DFT results

Formula & Space group & measured & Theory & Remark & Magnetic moment [μB per atom] \\
\hline
MnPtAsO6 & P-31c & - & r2SCAN+rVV10 & - & 0.44 \\
strontium yttrium tantalate & I4/m & - & DFT-r2SCAN & - & 0.00 \\
GdBiSe3 & Pnma & - & DFT-r2SCAN & the magnetic order is undecided & 0.00 \\
ScZr2N & P6_3/mmc & - & DFT-r2SCAN & - & 0.00 \\
Li2SrI4 & Pnma & - & r2SCAN+rVV10 & - & 0.00 \\
1T-titanium ditelluride & P-3m1 & - & vdW-DF3-opt2 & - & 0.00 \\
Ca2CdZnS4 & I-42m & - & DFT-r2SCAN & - & 0.00 \\
MnNiAl2 & I4/mmm & Ni0.5Mn0.5Al (alloy, Pm-3m): saturation moment per atom = 0.385 μB (4 K, vibrating sample magnetometry) & DFT-r2SCAN & - & 0.00 \\
LiCu2PS4 & I-42m & - & DFT-r2SCAN & - & 0.00 \\
InSe & I4/mmm & - & DFT-r2SCAN & - & 0.00 \\
Sr2CrMoO6 & C2/m & - & r2SCAN+U & - & 0.00 \\
MgCu8 & I4/mmm & - & DFT-r2SCAN & - & 0.00 \\
Hf8Zr7TcO32 & P1 & - & DFT-r2SCAN & the magnetic order is undecided & 0.06 \\
Ge3SiTe4 & Pmn21 & - & r2SCAN+rVV10 & - & 0.00 \\
Ra3Bi2O & Cmcm & - & r2SCAN+rVV10 & - & 0.00 \\
V4W3Mo4 & C2/m & - & DFT-r2SCAN & - & 0.00 \\
orthorhombic bismuth fluoride & - & - & DFT-r2SCAN & - & 0.00 \\
Ti2Ta3B6 & Amm2 & - & DFT-r2SCAN & - & 0.00 \\
Ba8Pt8Te8SO47 & P1 & - & r2SCANh & - & 0.00 \\
TiW7 & Im-3m & - & DFT-PBEsol & - & 0.00 \\
La2Cu5Ga3 & Ibam & - & DFT-r2SCAN & - & 0.00 \\
SrGa2As2 & P2/m & - & DFT-r2SCAN & - & 0.00 \\
ZnBeSi2N4 & I-4 & - & DFT-HSE06 & - & 0.00 \\
Sb2TeSe2 & R-3m & - & r2SCAN+D4 & - & 0.00 \\